Simulation summary

- tetragonal MnZrSb (P4/nmm): r²SCAN+rVV10 (remark: doubtful: it includes the strain energy of another functional's geometry) E_form -0.30 eV per atom
- U2Co3Al (P63/mmc): GGA-PBEsol E_form -0.31 eV per atom
- monoclinic CCl₃F₃Si (C2/m): r²SCAN-L (remark: doubtful: it includes the strain energy of another functional's geometry) E_form -1.44 eV per atom
- tetragonal NbTlLi₂O₄ (I4̄2m): GGA-PBEsol E_form -2.11 eV per atom
- orthorhombic Sn₂Y (Cmcm): rVV10 (remark: doubtful: it includes the strain energy of another functional's geometry) E_form -0.56 eV per atom; vs measured: formation enthalpy -195 kJ/mol, or -0.672 eV per atom (give or take 0.043, at room temperature, by calorimetry)
- orthorhombic Ba₃Si₂Ge₂ (Immm): r²SCAN E_form -0.58 eV per atom
- Sc2S2Se (R-3m): rev-vdW-DF2 E_form -1.91 eV per atom
- tetragonal Ni₂Rh₄Ti₂B (I4/mmm): LDA (remark: doubtful: it includes the strain energy of another functional's geometry) E_form -0.64 eV per atom